Computed values

Within PBE+D3(BJ), trigonal antimony triiodide (under biaxial strain of +1% in the (0001) plane) is found to have a volume of 40.9 Å³ per atom. As measured, unstrained SbI3 (R-3) has a volume of 42.20 Å³/atom (diffraction).

Within MACE-MPA-0 (machine-learned potential), monoclinic As3Ga5InP3 (#6) is found to have a bulk modulus of 71 GPa.

Within PET-MAD-S 1.6 (machine-learned potential), rhombohedral AuPd4Zn2Zr (#166) is found to have an elastic constant C11 of 173.0 GPa, an elastic constant C12 of 130.3 GPa, an elastic constant C13 of 97.00 GPa, an elastic constant C33 of 201.3 GPa and an elastic constant C44 of 11.83 GPa.

1T-tin disulfide (under biaxial strain of -2.4% in the (0001) plane) was studied in PBE+D3(BJ), where its strain normal to the (0001) plane equals 2.028 %.

tetragonal Ba2NbO6Ti (#123) (pressurized to 7.5 GPa) was studied in GGA-PBE, where its density of states within about 0.2 eV of the Fermi level equals 0.191 states/eV per atom.

In5BN6 (P31m) was studied in GFN1-xTB (tight binding), where its elastic constant C44 equals 34.06 GPa, its Poisson's ratio (Hill average) equals 0.317, its longitudinal speed of sound in a polycrystal equals 4.994 km/s, its transverse speed of sound in a polycrystal equals 2.584 km/s and its elastic Debye temperature equals 349.3 K.

Within r²SCAN, cubic CoCr4MgO8 (#216) is found to have a largest spin moment on one atom of 2.900 μB.

Ni2GaBi (Pmn21) was studied in MACE-MPA-0 (machine-learned potential), where its shear modulus (Hill average) equals 26.93 GPa and its Young's modulus (Hill average) equals 73.23 GPa.

trigonal AlAs2In2Sb (#156) was studied in PET-MAD-S 1.6 (machine-learned potential), where its volume equals 28.5 Å³ per atom.

rhombohedral ordered Mg0.5Zn0.5Se (#160) was studied in MACE-MPA-0+D3(BJ) (machine-learned potential) (remark: without LO-TO splitting), where its highest zone-center phonon frequency equals 324 cm⁻¹.

Within GGA-PBE, trigonal NbPb2Se6Ti (#164) is found to have a volume of 26.0 Å³ per atom.

rhombohedral ordered Ga0.5Al0.5P (#160) was studied in PBE+D3(BJ), where its mean electron effective mass equals 0.32 electron masses.

Within PET-OMat-S (machine-learned potential), cubic calcium zirconate (#221) (pressurized to 3 GPa) is found to have a volume of 13.9 Å³ per atom. In the lab, CaZrO3 (Pm-3m) at ambient pressure shows a volume of 12.99 Å³/atom (diffraction).

β-cobalt was studied in GGA-PBEsol, where its net magnetic moment equals 1.61 μB per atom. When it is measured, the saturation moment per atom is 1.7 μB (close-packed cubic).

Within AM05, rhombohedral Mn4Ti2VW (#166) is found to have a net magnetic moment of 0.00 μB per atom.

HfTaSi4 (P2/c) was studied in MACE-MPA-0 (machine-learned potential), where its volume equals 15.3 Å³ per atom.